Computed values

According to DFT (r2SCAN), InAg3 (Pmmn, #59) has a unit-cell parameter a of 4.812 angstrom, a lattice constant b of 5.942 angstrom, a cell length c of 5.128 angstrom, a density of 9.931 g/cc, a mean nearest-neighbor separation of 2.941 angstrom and an average bond length from In to its 12 closest atoms of 2.962 angstrom.
At the DFT (r2SCAN) level, Al2NiPd6 (Fmmm, #69) shows a unit-cell parameter a of 4.018 angstrom, a lattice constant b of 10.32 angstrom, a cell length c of 12.15 angstrom, a density of 9.901 g/cc, a mean nearest-neighbor separation of 2.535 angstrom and a shortest interatomic distance d_min of 2.512 angstrom.
At the DFT (r2SCAN) level, Mo3Ta5 (C2/m, #12) shows a unit-cell parameter a of 10.30 angstrom, a lattice constant b of 3.221 angstrom, a cell length c of 9.261 angstrom, a density of 14.55 g/cc, a mean nearest-neighbor separation of 2.749 angstrom and a conventional unit-cell parameter β of 117.6 deg.
According to DFT (r2SCAN), a Sb-on-Ge substitution (4-fold site) in ZnAu4Ba2Ge3 (P-4m2, #115) (6.67% Sb-doped) has a unit-cell parameter a of 4.653 angstrom, a cell length c of 10.54 angstrom, a doped-site bond distance d_avg, averaged over the 4 nearest neighbours of 2.791 angstrom and a lattice volume change on a per-atom basis of 0.707 %.
According to r2SCAN+rVV10, a Fe-on-Ge substitution in GeAs2Te4 (R-3m, #166) (25% Fe-doped) has a unit-cell parameter a of 4.073 angstrom, a cell length c of 40.01 angstrom, a doped-site bond distance d_avg, averaged over the 6 nearest neighbours of 2.805 angstrom and a lattice volume change on a per-atom basis of -1.258 %.
Experimentally, Ca2H3Br (P-3m1) has a = 3.914, c = 6.97 Å (cell quoted from ICSD entry 420928). At the hybrid DFT (HSE06) level, Ca2H3Br (P-3m1, #164) shows a unit-cell parameter a of 3.903 angstrom, a cell length c of 6.877 angstrom, a density of 2.985 g/cc, a mean nearest-neighbor separation of 2.445 angstrom and a shortest interatomic distance d_min of 2.266 angstrom.
According to DFT (r2SCAN), an As-on-Bi substitution (site 1 of 3) in La6SbBi5 (C2/m, #12) (substituted fraction x = 1/15) has a unit-cell parameter a of 8.110 angstrom, a lattice constant b of 14.05 angstrom, a cell length c of 8.107 angstrom, a doped-site bond distance d_avg, averaged over the 6 nearest neighbours of 3.200 angstrom and a lattice volume change on a per-atom basis of -1.075 %.
At the DFT (r2SCAN) level, a P-on-Te substitution in InCuSTe (Cc, #9) (substituted fraction x = 1/8) shows a unit-cell parameter a of 8.238 angstrom, a lattice constant b of 8.240 angstrom, a cell length c of 7.162 angstrom, a doped-site bond distance d_avg, averaged over the 4 nearest neighbours of 2.388 angstrom and a lattice volume change on a per-atom basis of -2.168 %.
At the DFT (r2SCAN) level, TiAs (P213) shows a unit-cell parameter a of 5.038 angstrom, a density of 6.377 g/cc, a mean nearest-neighbor separation of 2.630 angstrom and a shortest interatomic distance d_min of 2.630 angstrom.
Experimentally, GaSb (F-43m) has a = 6.095 Å (298 K). At the DFT (PBEsol) level, zinc blende GaSb (F-43m, #216) shows a unit-cell parameter a of 6.113 angstrom.
According to DFT (r2SCAN), Ag substituting for Mg in MgTa2O6 (P42/mnm) (1 in 4) has a unit-cell parameter a of 4.749 angstrom, a cell length c of 9.282 angstrom, a doped-site bond distance d_avg, averaged over the 6 nearest neighbours of 2.237 angstrom and a lattice volume change on a per-atom basis of 2.038 %.
According to r2SCAN+D3(BJ), a Ta-on-Nb substitution in V2WNbS8 (P3m1, #156) (substituted fraction x = 1/4) has a unit-cell parameter a of 3.214 angstrom, a cell length c of 24.32 angstrom, a doped-site bond distance d_avg, averaged over the 6 nearest neighbours of 2.439 angstrom and a lattice volume change on a per-atom basis of -0.009 %.